First-principles data

According to GW (G0W0 from PBEsol), NaLiAl₂O₄ (space group C2/m, #12) (+3.6% shear strain between [001] and [010]) has a calculated band gap of 8.32 eV.

At the PBEsol level, ordered Sn₀.₃₇₅Si₀.₆₂₅ (space group Pm, #6) shows a calculated band gap of 0.18 eV.

According to LDA, K₂NaAlF₆ (space group Fm3̄m, #225) (-2.25% biaxial strain in the (111) plane, other dimensions held) has a calculated band gap of 7.74 eV.

According to HSE06@PBE, ordered K₀.₅Na₀.₅H (space group P4/mmm, #123) (+1.5% shear strain between [110] and [001]) has a calculated band gap of 3.46 eV.

At the HSE06@PBE level, ordered Mg₀.₅Zn₀.₅Se (space group Cm, #8) shows a calculated band gap of 2.94 eV.

At the HSE03 level, GeIn₃SbS₇ (space group P3m1, #156) shows a calculated band gap of 0.57 eV.

At the PBE0@PBE level, Ge₃N₄ (space group I4̄3d, #220) shows a calculated band gap of 4.19 eV.

According to PBEsol, LaMn₂Ag₃ (space group P6/mmm, #191) has a calculated band gap of 0.00 eV.

Experiment gives unstrained PtCoO2 (delafossite 3R, R-3m) a band gap of 0 eV (metallic, no gap). According to r2SCAN, PtCoO₂ delafossite (-1.5% uniaxial strain along [11-20]) has a calculated band gap of 0.00 eV.

At the HSE06 level, Na₂NiO₂ (space group P3̄m1, #164) shows a calculated band gap of 0.00 eV.

According to PBE, SbNb₂AsO₁₀ (space group Pm, #6) has a calculated band gap of 0.00 eV.

At the LDA level, Li₂SbOF₅ (space group P3₁, #144) shows a calculated band gap of 2.44 eV.

In the lab, unstrained WS2 (P63/mmc) shows a band gap of 1.35 eV (indirect). According to optB86b-vdW, WS₂ (space group P6₃/mmc, #194) (+1.2% biaxial strain in the (0001) plane) has a calculated band gap of 0.97 eV.

At the LAK level, TiFe₃ (space group P4/mmm, #123) (remark: doubtful) shows a calculated band gap of 0.00 eV.

According to revPBE+D3(BJ), ordered Ge₀.₅Si₀.₅N (space group Ima2, #46) (at 2.5 GPa) has a calculated band gap of 1.49 eV.

At the LDA level, ZrMoSe₄ (space group P6̄m2, #187) (at 6 GPa) shows a calculated band gap of 0.00 eV.